We ran r²SCAN on CaYCo$_2$Ge$_2$ (C2/m) (remark: doubtful: it relaxed to a cell whose proportions differ from the given one's by over 8%) and found that its volume is 19.0 Å³ per atom.
We ran HSE06+D3(BJ) on Zr3S3Se2Te (Cm) (+0.75% biaxial strain in the (001) plane) and found that its theoretical band gap is 0.63 eV.
We ran GGA-PBEsol on Nb$_3$Co$_2$Mg$_3$ (P$\bar{6}$2m) and found that its theoretical band gap is 0.00 eV.
We ran r²SCAN on Ta$_{10}$VCr (C2/m) (remark: without LO-TO splitting) and found that its highest zone-center phonon is 226 cm⁻¹.
When Zr$_3$Ti$_3$Ge$_2$As (P$\bar{6}$2m) (+2% biaxial strain parallel to (0001), zero out-of-plane strain) is calculated with HSE06, the density of states within about 0.2 eV of the Fermi level is 0.276 states/eV per atom, the energy relative to the unstrained cell is 14.89 meV/atom and the mean in-plane stress, positive in tension is 6.314 GPa.
We ran PBEsol+DMFT on MgRu$_2$Ge$_2$ (I4/mmm) and found that its largest lasting moment of a d shell in the paramagnet is 0.033 μB, its largest instantaneous moment of a d shell is 1.420 μB and its mass enhancement of the quasiparticles is 1.146.
We ran GGA-PBEsol on Fr$_2$Ag$_3$Au$_3$S$_4$ (P$\bar{1}$) and found that its volume is 30.2 Å³ per atom.
We ran LDA on Ta2TiN3 (Amm2) (remark: doubtful: it includes the strain energy of another functional's geometry) and found that its formation energy is -1.88 eV per atom.
When SnSe (Cmc21) is calculated with r2SCAN+rVV10, the volume is 27.2 Å³ per atom. Measurements on SnSe (Fm-3m) find a volume of 27.27 Å³/atom (diffraction).
We ran LAK on LaAlH6 (Fm-3m) and found that its volume is 16.0 Å³ per atom.
We ran PET-OMat-S (machine-learned potential) on HfZrTiN3 (P63mc) and found that its shear modulus (Hill average) is 130.1 GPa, its Young's modulus (Hill average) is 329.6 GPa, its elastic constant C11 is 443.2 GPa, its elastic constant C12 is 144.5 GPa, its elastic constant C13 is 112.3 GPa and its elastic constant C33 is 493.6 GPa.
When Ti$_2$VMoN$_2$ (Imm2) is calculated with PET-OMAD-S (machine-learned potential), the formation energy is -1.11 eV per atom.
We ran HLE17 on Mg$_3$ZnTi$_2$O$_8$ (R$\bar{3}$m) and found that its hole mass (harmonic mean over directions) is 1.788 m_e.
When As$_2$O$_3$ (Fdd2) is calculated with GGA-PBEsol, the static dielectric constant is 6.3. As measured, As2O3 (senarmontite type, Fd-3m) has a static permittivity of 3.3.
We ran PET-OMAD-S (machine-learned potential) on ordered W$_{0.5}$Mo$_{0.5}$Rh (I4/mmm) and found that its elastic constant C44 is 171.4 GPa, its Poisson's ratio (Hill average) is 0.273, its longitudinal speed of sound in a polycrystal is 5.686 km/s, its transverse speed of sound in a polycrystal is 3.177 km/s and its elastic Debye temperature is 433.5 K.
We ran r²SCAN on CdIn$_2$SiO$_6$ (R3) and found that its lowest optical phonon at the zone centre (negative if imaginary) is 103.3 cm⁻¹, its mean electronic relative permittivity is 4.196, its long-wavelength refractive index (mean over directions) is 2.048 and its birefringence (extraordinary less ordinary index) is -0.056.
When Sr2LaSbO6 (C2/m) is calculated with HSE06, the density is 5.848 g/cm³, the mean distance to the nearest neighbour is 2.136 Å, the lattice constant a is 10.20 Å, the lattice constant b is 5.968 Å, the lattice constant c is 5.997 Å and the β of the conventional cell is 124.1 °. When Sr2LaSbO6 (cubic, Fm-3m) is measured, the density is 5.91 g/cm³.
We ran PET-OMat-S (machine-learned potential) on CuCNTe (P63mc) (remark: without LO-TO splitting) and found that its highest zone-center phonon is 2162 cm⁻¹.
We ran r²SCAN on MgZn$_2$O$_3$ (I4/mmm) (under 6 GPa pressure) and found that its volume is 9.3 Å³ per atom.
We ran r²SCAN on 2H-barium nickelate (#194) ((0001) in-plane biaxial strain of +1%) and found that its lattice constant a is 5.706 Å, its lattice constant c is 4.767 Å, its density is 6.030 g/cm³, its mean distance to the nearest neighbour is 2.067 Å, its shortest distance from Ba to its first shell of neighbours is 2.860 Å and its longest distance from Ba to its first shell of neighbours is 3.020 Å. In the lab, unstrained BaNiO3 (hexagonal, P63/mmc) shows a = 5.629, c = 4.811 Å.
We ran MS-PBEl on RhGa (Pm$\bar{3}$m) (lattice fixed to that of CoGa) and found that its density of states within about 0.2 eV of the Fermi level is 0.276 states/eV per atom and its mean Fermi velocity is 6.004 10⁵ m/s.
We ran PET-OMAD-S (machine-learned potential) on Li2ZnSiS4 (I-42m) and found that its formation energy is -1.03 eV per atom.
We ran GGA-PBEsol on ordered K$_{1.25}$Li$_{0.75}$O (P$\bar{4}$3m) and found that its formation energy is -1.08 eV per atom.
When BaSrGa$_2$Al$_2$ (P4mm) is calculated with SevenNet-0 (machine-learned potential), the elastic constant C44 is 11.65 GPa, the Poisson's ratio (Hill average) is 0.339, the longitudinal speed of sound in a polycrystal is 3.201 km/s, the transverse speed of sound in a polycrystal is 1.581 km/s and the elastic Debye temperature is 175.2 K.